Calculated properties

formula & symmetry & case & functional & theoretical bandgap [eV] & measured \\
\hline
BaSrHfNbO6 & P4/nmm & - & DFT-PBEsol & 0.00 & - \\
4H-silicon carbide & - & uniaxial ε_[0001] = +3%, ε_⊥ = 0 & GW (G0W0@PBE) & 2.85 & unstrained SiC (4H, P63mc): band gap 3.2 eV (300 K) \\
In2PAs & P-4m2 & - & GW (G0W0@PBE) & 0.60 & - \\
Ca2PbF6 & P-3m1 & - & HSE06@PBE & 6.10 & - \\
cesium bromide (CsBr) & P63/mmc & - & DFT (LDA) & 3.88 & CsBr (Pm-3m): band gap 7.3 eV \\
rocksalt barium selenide & - & at a pressure of 0.5 GPa & GW (G0W0@LDA) & 2.98 & BaSe (Fm-3m) at ambient pressure: band gap 3.58 eV \\
GaIn2Li4As & R-3m & [11-20] axis strained uniaxially by +1.6% & AM05 & 0.00 & - \\
AuNa2P & Cmcm & [001] axis strained uniaxially by -0.5% & HSE06@PBE & 0.81 & - \\